DFT (r2SCAN) gives lithium gallium molybdenum oxide (LiGaMo₂O₈) (space group P-1, #2) (remark: without LO-TO splitting) a top optical phonon of 995 cm-1.
DFT (LDA) gives Ge₄Si (space group I-4m2, #119) a volume of 21.3 Å³/atom.
SCAN gives HfGeSi₂O₈ (space group Pmmm, #47) a mean electron mass of 0.49 m_e.
DFT-PBE gives the Pt-Hg-Mg compound Pt₃Hg₃Mg₂ (space group Pm, #6) an energy of formation of -0.29 eV/atom.
DFT-PBE predicts that strontium niobium titanium oxide (Sr₂NbTiO₆) (space group P4/mmm, #123) (under 12 GPa) has a volume of 12.2 Å³/atom.
DFT-PBE gives MnTe (manganese(II) telluride) (space group P6₃/mmc, #194) a largest spin moment on one atom of 3.648 μB. When MnTe (P63/mmc) is measured, the ordered moment is 5 μB (NiAs type, for Mn).
SCAN gives cadmium zinc sulfide (CdZnS₂) (space group P3m1, #156) a volume of 22.1 Å³/atom.
DFT (LDA) gives InB₅N₅P (space group P3m1, #156) a density of states within about 0.4 eV of the Fermi level of 0.276 states/eV per atom.
CHGNet 0.3.0 (machine-learned potential) gives strontium aluminum silicide (SrAl₂Si₂) (space group P-3m1, #164) (uniaxially strained by -1% along [0001]) an energy relative to the unstrained cell of 0.002 meV/atom and a uniaxial stress, positive in tension of -0.013 GPa.
HSE06@PBE predicts that TaNbO5 (space group Pm) has a calculated band gap of 3.68 eV.
DFT-PBE predicts that cadmium mercury zinc telluride (Cd₄HgZnTe₆) (space group Cm, #8) (under 4 GPa) has a calculated band gap of 0.59 eV.
PET-OMat-S (machine-learned potential) gives Ge3Si5 (space group Pm) (-1.6% uniaxial strain along [100]) a volume of 21.3 Å³/atom.
DFT-PBEsol gives 2H-CuInO2 (space group P63/mmc) (+1% uniaxial strain along [0001]) a mean transverse strain of -0.415 %.
PW91 predicts that tin tungsten oxide (SnWO₅) (space group Pm, #6) (under 4 GPa) has a calculated smallest direct gap of 0.963 eV.
DFT-PBEsol predicts that the Sr-Zn compound SrZn₂ (space group Fd-3m, #227) has a volume of 21.6 Å³/atom. As measured, SrZn2 (Imma) has a volume of 24.28 Å³/atom (diffraction).
DFT-PBE gives indium gallium aluminum antimonide (InGa₃Al₂Sb₆) (space group P3m1, #156) an elastic constant C44 of 23.26 GPa, a Poisson's ratio (Hill average) of 0.256, a Vickers hardness (empirical estimate) of 3.888 GPa, a longitudinal speed of sound in a polycrystal of 3.996 km/s, a transverse speed of sound in a polycrystal of 2.287 km/s and an elastic Debye temperature of 240.4 K.
MACE-MPA-0 (machine-learned potential) gives InSbO₂Se₂ (space group Cmmm, #65) (remark: doubtful: it relaxed to a cell whose proportions differ from the given one's by over 8%; without LO-TO splitting) a top optical phonon of 631 cm-1.
GW (G0W0@PBEsol) gives SnSiO4 (space group Cmmm) (-1% biaxial strain in the (001) plane) a calculated band gap of 4.37 eV.
DFT (LDA) gives Al₄TeSeS₂ (space group P3m1, #156) a bulk modulus of 33 GPa.
PBE+U predicts that the Eu-Fe-Co compound Eu₂Fe₁₂Co₅ (space group R-3m, #166) has an energy of formation of 0.11 eV/atom.
GW (G0W0@PBE) gives MoSSe (space group P6₃mc, #186) (ε_biax = +0.8% in the (0001) plane) (remark: doubtful) a calculated band gap of 1.03 eV. When MoSSe (Janus 1H monolayer, P3m1) is measured, the optical gap is 1.75 eV (monolayer, 77 K, photoluminescence).
DFT-PBE predicts that the W-Pt-Ni compound W₂PtNi (space group Pmmm, #47) has a density of states within about 0.2 eV of the Fermi level of 0.824 states/eV per atom and a mean Fermi velocity of 3.466 10⁵ m/s.
MACE-MPA-0+D3(BJ) (machine-learned potential) gives indium gallium aluminum antimonide (In₂GaAlSb₄) (space group Fmm2, #42) (ε_biax = -1.5% in the (001) plane) a volume of 31.2 Å³/atom.
PBE0@PBE predicts that a freestanding sheet of tungsten molybdenum sulfide (WMoS₄) (both in-plane lattice constants changed by -1%) has an electron affinity of 3.29 eV.
DFT-PBE predicts that θ-aluminium oxide (uniaxially strained by -0.5% along [010]) (remark: without LO-TO splitting) has a top optical phonon of 805 cm-1. Experiment gives unstrained Al2O3 (corundum, R-3c) a highest zone-centre phonon of 751 cm⁻¹ (ceramic, Raman backscattering).
DFT-PBE gives BaTiO₃ (barium titanium oxide) (space group Pm, #6) (ε_biax = +0.5% in the (001) plane) a calculated band gap of 2.09 eV. As measured, unstrained BaTiO3 (perovskite, P4mm) has a band gap of 3.3 eV (approximate).
DFT (LDA) predicts that indium gallium aluminum nitride (In₂GaAlN₄) (space group Pm, #6) has a volume of 12.9 Å³/atom.
DFT-PBEsol gives AlF3 (space group Pm-3m) (-1% biaxial strain in the (001) plane) (remark: doubtful) a hole mass (harmonic mean over directions) of 2.222 m_e.
DFT-PBEsol gives TaSiC₂ (space group P6₃mc, #186) a lattice constant a of 3.203 Å, a lattice constant c of 10.98 Å, a density of 7.933 g/cm³ and a mean distance to the nearest neighbour of 1.957 Å.
DFT (r2SCAN) predicts that manganese mercury germanide (Mn₂HgGe) (space group Pmmm, #47) has a density of states within about 0.2 eV of the Fermi level of 0.667 states/eV per atom, a mean Fermi velocity of 3.939 10⁵ m/s, a spin polarisation near the Fermi level of -46.82 % and a largest spin moment on one atom of 3.627 μB.
GLLB-SC gives Cd₂Zn₂Se₃Te (space group Pmm2, #25) (+1.2% [001]/[010] shear strain) a calculated band gap of 0.98 eV.
DFT (r2SCAN) predicts that hafnium zirconium selenide (HfZrSe₄) (space group Pmmn, #59) has a volume of 23.9 Å³/atom.